{"formula": "Mg₅Ag₃", "sg": "Cmmm", "xc": "HSE", "density of states N(E) averaged over approximately EF ± 0.2 eV [states/eV per atom]": 0.254}
{"formula": "GaAl3N4", "sg": "Cm", "case": "-1.5% biaxial strain in the (001) plane", "xc": "ωB97X", "calculated minimum direct band gap [eV]": 10.28, "measured": "Al0.75Ga0.25N (alloy, wurtzite, P63mc): band gap 5.25 eV (film, 300 K, deep-UV photoluminescence)"}
{"formula": "MgZrN₂", "sg": "I4₁/amd", "case": "-1% equibiaxial strain in (001)", "xc": "PBEsol on HSE06 bands + SOC", "300 K electron mobility averaged over x, y and z [cm²/Vs]": 517.6, "directionally averaged electron mobility in the plane of the applied strain at T = 300 K [cm²/Vs]": 709.6, "electron mobility μ⊥ (perpendicular to the strained plane, T = 300 K) [cm²/Vs]": 133.5, "directionally averaged hole mobility at 300 K [cm²/Vs]": 170.9, "μp (∥ strained plane, avg., 300 K) [cm²/Vs]": 209.9, "hole mobility perpendicular to the strained plane at 300 K [cm²/Vs]": 92.91}
{"formula": "CsNaSe", "sg": "P4/nmm", "xc": "GAM", "average volume per atom [Å³/atom]": 36, "measured": "volume 33.56 Å³/atom (diffraction)"}
{"formula": "Ba₂TaSnO₆", "sg": "P4/mmm", "case": "-1.5% strain applied along the [110] axis", "xc": "r²SCAN", "lowest zone-center optical phonon frequency (negative if imaginary) [cm-1]": 75.48}
{"formula": "CsKNaSb", "sg": "P3̄m1", "case": "-3% strain applied along the [112̄0] axis", "xc": "HSE", "a [Å]": 5.688, "lattice parameter c [Å]": 12.13, "crystal density [g/cc]": 3.156, "mean NN distance [Å]": 3.480, "distance from cesium to the closest atom in its first coordination shell [Å]": 3.850, "d_max from Cs to its first coordination shell [Å]": 4.527}
{"formula": "BAl3AsSb3", "sg": "R3m", "xc": "r²SCAN", "crystal density [g/cc]": 4.421, "mean NN distance [Å]": 2.457, "a [Å]": 4.114, "lattice parameter c [Å]": 40.90, "average B-site bond length (4 nearest neighbors) [Å]": 2.431}
{"formula": "GeS₂", "sg": "I4̄2d", "case": "+1.5% equibiaxial strain in (001)", "xc": "HISS", "remark": "without LO-TO splitting", "ω_max(Γ) [cm-1]": 430}
{"formula": "Mg₄MnSe₂Te₃", "sg": "Imm2", "xc": "vdW-DF2", "remark": "not the ground state", "electron effective mass m* [m0]": 8.52}
{"formula": "CaMgZnAl", "sg": "F4̄3m", "case": "at a pressure of 6 GPa", "xc": "DFT-LDA", "average volume per atom [Å³/atom]": 18}
{"formula": "Hg₂SbPO₄I₂", "sg": "Pm", "xc": "vdW-DF2", "electron effective mass m* [m0]": 0.86}
{"formula": "ordered AlP₀.₂₅As₀.₇₅", "sg": "C2/m", "xc": "r²SCAN", "calculated band gap [eV]": 0.0}
{"formula": "ScMoN₃", "sg": "Cmcm", "xc": "PET-OMAD-S (machine-learned potential)", "lowest zone-center optical phonon frequency (negative if imaginary) [cm-1]": 78.70, "κl,avg (300 K) [W/mK]": 7.096, "average κL at 300 K (isotopically pure) [W/mK]": 7.179}
{"formula": "ordered GaP₀.₅Sb₀.₅", "sg": "I4̄2d", "xc": "SCAN+rVV10", "calculated band gap [eV]": 1.0}
{"formula": "K₂Ag₂ThS₄", "sg": "C2/m", "xc": "PET-OMat-S (machine-learned potential)", "formation enthalpy [eV atom⁻¹]": -1.2}
{"formula": "Cu₂HgPbS₄", "sg": "I4̄2m", "case": "at a pressure of 2 GPa", "xc": "SevenNet-0 (machine-learned potential)", "lowest zone-center optical phonon frequency (negative if imaginary) [cm-1]": 35.09}
{"formula": "K₂OsZnC₆N₆", "sg": "Fm3̄m", "xc": "HSE", "average volume per atom [Å³/atom]": 19}
{"formula": "ordered Zr₀.₅Ti₀.₅Se₂", "sg": "P2/m", "case": "-1% strain applied along the [010] axis", "xc": "DFT-LDA", "density of states N(E) averaged over approximately EF ± 0.2 eV [states/eV per atom]": 0.239}
{"formula": "HfCuRhIn", "sg": "F4̄3m", "xc": "GGA-PBEsol", "density of states N(E) averaged over approximately EF ± 0.2 eV [states/eV per atom]": 0.603, "mean magnitude of the group velocity on the Fermi surface [10⁵ m/s]": 4.228, "Voigt–Reuss–Hill shear modulus [GPa]": 44.18, "E_Hill [GPa]": 121.6, "c11 [GPa]": 191.2, "c12 [GPa]": 149.1}
{"formula": "OsRuAs₄", "sg": "P2/m", "xc": "DFT-LDA", "formation enthalpy [eV atom⁻¹]": -0.3}
{"formula": "ordered Al₀.₇₅Ga₀.₂₅O", "sg": "P1", "case": "-2.4% strain applied along the [001] axis", "xc": "r²SCAN", "remark": "without LO-TO splitting", "ω_max(Γ) [cm-1]": 772}
{"formula": "BaCdS₂O₈", "sg": "R3̄", "xc": "r²SCAN", "formation enthalpy [eV atom⁻¹]": -2.0}
{"formula": "CaTiTeO₆", "sg": "P312", "xc": "r²SCAN", "hole effective mass (harmonic mean over directions) [m0]": 5.563}
{"formula": "TiNiGe half-Heusler", "xc": "DFT-LDA", "formation enthalpy [eV atom⁻¹]": -0.8}